{"formula": "chalcopyrite GeP2Zn", "xc": "r²SCAN", "calculated band gap Eg [eV]": 1.4, "lab value": "band gap 2.2 eV"}
{"formula": "rhombohedral BaINSr", "sg": "R-3m", "xc": "r²SCAN+rVV10", "calculated band gap Eg [eV]": 1.3}
{"formula": "rhombohedral AgCl2Cs", "sg": "R-3m", "xc": "r²SCAN", "calculated band gap Eg [eV]": 3.1, "lab value": "AgCl2Cs (Cmcm): optical gap 4.38 eV (powder, indirect, microcrystals grown with NaCl additive (Na/Ag = 0.5), Tauc plot)"}
{"formula": "KCuHfS3", "sg": "Cmcm", "xc": "HSE06", "calculated band gap Eg [eV]": 1.6, "lab value": "band gap 1.7 eV (powder, diffuse reflectance)"}
{"formula": "Cs4NaBi2", "sg": "R-3m", "xc": "HSE06", "calculated band gap Eg [eV]": 0.3}
{"formula": "hexagonal Be2H2Th", "sg": "P6/mmm", "xc": "r²SCAN", "calculated band gap Eg [eV]": 0.0}
{"formula": "orthorhombic BrInTe", "sg": "Pnnm", "xc": "HSE06", "calculated band gap Eg [eV]": 2.4}
{"formula": "GeClF", "sg": "P212121", "xc": "HSE06", "calculated band gap Eg [eV]": 4.8}
{"formula": "Ga3S4", "sg": "Pnnm", "xc": "r²SCAN", "calculated band gap Eg [eV]": 2.0}
{"formula": "NaN3", "sg": "Immm", "xc": "HSE06", "calculated band gap Eg [eV]": 5.1}
{"formula": "ZnAl2Se4", "sg": "Fd-3m", "xc": "r²SCAN", "calculated band gap Eg [eV]": 2.1, "lab value": "ZnAl2Se4 (I-4): band gap 3.52 eV (13 K, optical energy gap)"}
{"formula": "hexagonal Nb2Se6SrW", "sg": "P-62m", "case": "start: r²SCAN", "xc": "GW (G0W0 from r²SCAN)", "calculated band gap Eg [eV]": 1.5}